DFT results

Within LDA, orthorhombic BeHF (space group I212121) (remark: doubtful: it relaxed to a cell whose proportions differ from the given one's by over 8%) is found to have a cell volume per atom of 9.4 Å³/atom.

Within r²SCAN, Cu3TaSe2Te2 (space group Cmm2) is found to have an E_form of -0.46 eV/atom.

NaInSe2 (space group P-3m1) (-3% biaxial strain in the (0001) plane) was studied in r²SCAN, where its cell volume per atom equals 23.1 Å³/atom. Experimentally, unstrained NaInSe2 (R-3m) has a volume of 23.79 Å³/atom (diffraction).

Within PBEsol, Cs4SSe (space group R-3m) is found to have a cell volume per atom of 45.3 Å³/atom.

LaGdLu2Co4Si4 (space group Imm2) was studied in PBEsol, where its mixing enthalpy with respect to Imma LaLuCo2Si2 and Imma GdLuCo2Si2 equals 7.163 meV atom⁻¹, its isotropic Poisson ratio (VRH) equals 0.284, its longitudinal sound speed in the polycrystalline material equals 4.148 km s⁻¹, its polycrystalline transverse sound velocity equals 2.278 km s⁻¹ and its Debye temperature from elastic wave velocities equals 294.1 K.

rhombohedral In4AlNSb4 (space group R3m) was studied in optB88-vdW (remark: doubtful: it includes the strain energy of another functional's geometry), where its E_form equals 0.09 eV/atom.

monoclinic YInSb2S8 (space group C2/m) was studied in rVV10, where its E_form equals -0.64 eV/atom.

orthorhombic Ta3Mn3Ir3Al2Tl (space group Imm2) (-0.75% equibiaxial strain in (001)) was studied in PBEsol (remark: without LO-TO splitting), where its maximum zone-center phonon frequency (no LO-TO splitting) equals 329 cm^-1.

Within r²SCAN, MgAl2Te4 (space group I-4) is found to have a volumetric mass density of 4.243 g cm⁻³, an avg. NN distance rNN of 2.660 Å, a unit cell dimension a of 6.241 Å, a unit-cell edge length c of 11.83 Å and a mean Mg-site bond distance (CN = 4) of 2.810 Å.

Within HSE06, tetragonal InAl2N3 (space group I-4m2) (at 5 GPa) is found to have a calculated min. direct gap of 3.105 eV.

Within PET-OMat-S (machine-learned potential), tetragonal Ba4BiTe2Br (space group I4/mmm) (fixed Sr4BiTe2Br cell) (remark: without LO-TO splitting) is found to have a maximum zone-center phonon frequency (no LO-TO splitting) of 138 cm^-1.

Within PBEsol, SiAs (space group I4mm) is found to have a lowest Γ-point phonon frequency excluding acoustic modes (imaginary reported as negative) of 234.6 cm^-1, a phonon-induced electrical resistivity parallel to the basal plane at 300 K of 3.683 micro-ohm cm, a phonon-limited electrical resistivity ρc at 300 K of 25.32 micro-ohm cm, an electron-phonon mass enhancement parameter λ of 0.307 and an electron mean free path λ (300 K) of 22.39 nm.

Within HISS, orthorhombic Ta2MnVPt4 (space group Cmmm) is found to have a cell volume per atom of 15.3 Å³/atom.

TiV (space group P21/m) was studied in PET-OMat-S (machine-learned potential) (remark: without LO-TO splitting), where its maximum zone-center phonon frequency (no LO-TO splitting) equals 228 cm^-1.

cubic Rb2NaAlCl6 (space group Fm-3m) was studied in HSE06, where its calculated min. direct gap equals 5.622 eV and its median photon energy hν for optical transitions equals 11.71 eV.

orthorhombic W3Ag (space group Cmmm) was studied in PBEsol (remark: without LO-TO splitting), where its maximum zone-center phonon frequency (no LO-TO splitting) equals 210 cm^-1.

Y6Zn3HgIn2 (space group I4mm) was studied in r2SCAN+SOC, where its cell volume per atom equals 24.4 Å³/atom.

monoclinic Zn6Te5Se (space group Cm) was studied in HSE06, where its mean interatomic distance between zinc and its 4 nearest neighbouring atoms equals 2.631 Å.

Within r2SCAN+D3(BJ)-ATM+SOC, tetragonal WPtAg (space group P4/nmm) (+2.4% equibiaxial strain in (001)) is found to have a D(E) averaged from about 0.2 eV below to about 0.2 eV above EF of 0.391 states/eV per atom, a strain energy of 19.89 meV atom⁻¹ and a mean in-plane stress σ∥ (positive = tensile) of 7.908 GPa.

Within LDA, rhombohedral Sn3S5Se (space group R3) is found to have a lowest Γ-point phonon frequency excluding acoustic modes (imaginary reported as negative) of 71.61 cm^-1.

Within optB88-vdW, rock-salt indium nitride (space group Fm-3m) (under biaxial strain of -2.4% in the (110) plane, other dimensions fixed) is found to have a calculated Eg of 0.00 eV. Experimentally, unstrained InN (P63mc) has a band gap of 0.7 eV (300 K, direct).

ZrN (space group P-62m) (+2.4% biaxial strain in the (0001) plane) was studied in r²SCAN, where its lowest Γ-point phonon frequency excluding acoustic modes (imaginary reported as negative) equals 118.0 cm^-1.

Within GAM, trigonal MgCdHg4Te6 (space group P3m1) (+1.5% equibiaxial strain in (0001)) is found to have a lowest Γ-point phonon frequency excluding acoustic modes (imaginary reported as negative) of 14.87 cm^-1.

monoclinic ordered In0.5Ga0.5S0.25Se0.75 (space group Pm) was studied in HSE06+D3(BJ), where its cell volume per atom equals 25.0 Å³/atom.